compound	space group	case	method	remark	result	experimental value
monoclinic ZnCd4S3Se2	Cm, No. 8	-	PBEsol	-	formation enthalpy -0.6 eV/atom	-
monoclinic CdAgCuSiS2Te2	C2, No. 5	-	PET-OMAD-S+D3(BJ) (machine-learned potential)	-	volume 23 Å³ per atom	-
Cs2CdS2	Ibam	neutral Cd vacancy, 50-atom cell	HSE06	-	calculated max. energy gap near E_F 2.878 eV; calculated energy gap between occupied and unoccupied states 0.398 eV; total spin moment m_s of the cell 2 μB; max. atomic spin moment m_s 0.359 μB	-
tetragonal Al6AgNiCu4	I4/mmm, No. 139	-	EAM (force field)	doubtful: it relaxed to a cell whose proportions differ from the given one's by over 8%	frequency of the highest optical mode at Γ in the computed cell 291.0 cm⁻¹	-
monoclinic Pd2PtFe2Cr	C2/m, No. 12	-	PBEsol	-	electronic density of states near the Fermi level (within about 0.4 eV) 1.158 states/eV per atom; spin polarisation near the Fermi level 12.64 %; max. atomic spin moment m_s 2.863 μB	-
trigonal Sn6CuAu3Pd2(10-10) surface	P-3m1, No. 164	slab thickness = 10.9 Å	HSE06	-	workfunction 4.3 eV	-
cubic PdTa3	Pm-3n, No. 223	point defect Zn_{Pd}, 1 of 8 replaced	HSE12	-	electronic density of states near the Fermi level (within about 0.4 eV) 0.611 states/eV per atom	-
trigonal PdRh(10-10) surface	P-3m1, No. 164	slab thickness = 9.4 Å	HSE06	doubtful: it includes the strain energy of another functional's geometry	surface energy per unit area 1.6 J/m^2	-
monoclinic V2HgZnO7	C2, No. 5	-	LC-ωPBE	-	median optical excitation energy 13.16 eV	-
wurtzite-derived ZnSiN2	-	point defect Pd_{Si}, 1 of 8 replaced	r²SCAN	-	total spin moment m_s of the cell 2 μB; max. atomic spin moment m_s 0.687 μB	-
trigonal Zn3Mg3S4Se2	P3m1, No. 156	point defect Sb_{Zn} (site 2 of 3), 1 of 12 replaced	AM05	-	total spin moment m_s of the cell 0.961 μB; max. atomic spin moment m_s 0.262 μB	-
trigonal Sn6CuAu2Ni3	P-3m1, No. 164	point defect Cu_{Sn}× (site 2 of 3), pure-element reservoirs, 36-atom supercell	r²SCAN+rVV10	doubtful	formation energy E_f 1.4 eV	-
tetragonal Pt12Mn3Hf	P4/mmm, No. 123	-	r²SCAN+rVV10	-	electronic density of states near the Fermi level (within about 0.4 eV) 0.638 states/eV per atom; spin polarisation near the Fermi level 17.60 %; max. atomic spin moment m_s 4.180 μB	-
monoclinic InNaK2Br4	P2/m, No. 10	point defect V_{K}× (site 2 of 2), pure-element reservoirs, 32-atom supercell	HSE06	doubtful: it includes the strain energy of another functional's geometry	formation energy E_f 3.6 eV	-
triclinic CdCu2GeS2Te2	P1, No. 1	-	PBEsol	-	median optical excitation energy 2.754 eV	-
rhombohedral Zn2CuRu(11-20) surface	R-3m, No. 166	slab thickness = 13.4 Å	HSE06	-	calculated band-gap energy 0.0 eV	-
cubic AlCu4Sc	F-43m, No. 216	point defect Zn_{Al}, 1 of 4 replaced	LDA	doubtful: it includes the strain energy of another functional's geometry	substitution energy 0.5 eV	-
trigonal ZnCd5STe5	P3m1, No. 156	-	r²SCAN0	-	calculated max. energy gap near E_F 2.056 eV; calculated energy gap between occupied and unoccupied states 2.056 eV	-
1T'-WTe2	P21/m, No. 11	freestanding sheet, 2-layer-thick film	r²SCAN+D3(BJ)	-	electronic density of states near the Fermi level (within about 0.2 eV) 0.147 states/eV per atom	-
tetragonal Ni7TaAs2	I4/mmm, No. 139	-	PBEsol	-	electronic density of states near the Fermi level (within about 0.4 eV) 0.675 states/eV per atom	-
antiperovskite Rb3AuO	Pm-3m	Se substituting for O, 1 in 7	r²SCAN	-	calculated max. energy gap near E_F 0.744 eV; calculated energy gap between occupied and unoccupied states 0.744 eV	-
tetragonal Au2Sr4N(100) surface	I4/mmm, No. 139	slab thickness = 7.6 Å	r²SCAN	-	mean nearest-neighbour distance 2.710 angstrom; slab thickness d between the centres of the outermost atoms 5.670 angstrom; minimum interatomic distance 2.516 angstrom	-
monoclinic Bi2Sb2SeTe5	C2/m, No. 12	point defect Pb_{Bi}, 1 of 6 replaced	MACE-MPA-0+D3(BJ) (machine-learned potential)	-	substitution energy -0.1 eV	-
triclinic Ga3In2P4Sb	P1, No. 1	point defect V_{In}× (site 1 of 2), supercell size: 30 atoms	HSE06	-	calculated energy gap between occupied and unoccupied states 0.000 eV; max. atomic spin moment m_s 0.505 μB	-
dehydroxylated pyrophyllite (Al2Si4O11)	P-1	-	r²SCAN+D3(BJ)	-	volume 13 Å³ per atom	volume = 13.02 Å³/atom (diffraction)
tetragonal CoRh2Sb	-	-	HSE06	-	calculated band-gap energy 0.0 eV	-
orthorhombic MgB4	Pnma, No. 62	-	MACE-MPA-0 (machine-learned potential)	-	formation enthalpy -0.1 eV/atom	formation enthalpy = -73.67 kJ/mol (calorimetry)
monoclinic Mo3WP6As2	Cm, No. 8	point defect Te_{P} (site 2 of 6), 1 of 18 replaced	PBEsol	-	substitution energy 2.4 eV	-
orthorhombic Zr3C2	Immm, No. 71	-	BEEF-vdW	-	volume 16 Å³ per atom	-
tetragonal Pt9MnZr2	P4/mmm, No. 123	-	HSE06	-	max. atomic spin moment m_s 4.465 μB	-
LaFeSi3	I4mm	(100) surface, 8.3 Å film	PBEsol	-	calculated band-gap energy 0.0 eV	-
tetragonal CoNa3O2(100) surface	P42/mnm, No. 136	slab thickness = 13.9 Å	HSE06	-	E_vac − E_VBM 3.4 eV	-